Computed values

We ran PBEsol on Ir3Al5 intermetallic [P2/m] and found that its cell volume per atom is 15.6 Å^3/atom.
When B1 ZrN (+0.8% isotropic strain within the (110) plane) is calculated with r2SCAN, the cell volume per atom is 12.2 Å^3/atom. Measurements on unstrained ZrN (Fm-3m) find a volume of 11.99 Å³/atom (diffraction).
When TaNb2V2 intermetallic [Cmcm] is calculated with HSE12 (remark: doubtful: it relaxed to a cell whose proportions differ from the given one's by over 8%), the cell volume per atom is 16.1 Å^3/atom.
When Hf2N2S [P-3m1] (pressurized to 8 GPa) is calculated with MS2, the cell volume per atom is 13.4 Å^3/atom.
We ran r2SCAN+rVV10 on scandium palladium silicide (ScPdSi) [P-6m2] and found that its cell volume per atom is 16.4 Å^3/atom.
When In4GaPSb4 [R3m] is calculated with PET-MAD-S 1.6 (machine-learned potential), the cell volume per atom is 31.8 Å^3/atom.
When SrCoGa intermetallic [P4/nmm] is calculated with r2SCAN, the cell volume per atom is 23.2 Å^3/atom.
We ran PBEsol on In4GaAsSb4 [R3m] (pressurized to 1.5 GPa) and found that its cell volume per atom is 31.2 Å^3/atom.
When In4N2PAs [Pmm2] is calculated with LDA, the cell volume per atom is 20.0 Å^3/atom.
When manganese zinc germanide (MnZnGe) [I4/mmm] is calculated with HSE12s (remark: doubtful), the cell volume per atom is 17.6 Å^3/atom.
When CuRh2Zn intermetallic [I-4m2] is calculated with HISS, the cell volume per atom is 13.3 Å^3/atom.
When barium gold zinc arsenide (Ba3Au2Zn2As4) [P-3m1] is calculated with BLYP, the cell volume per atom is 28.5 Å^3/atom.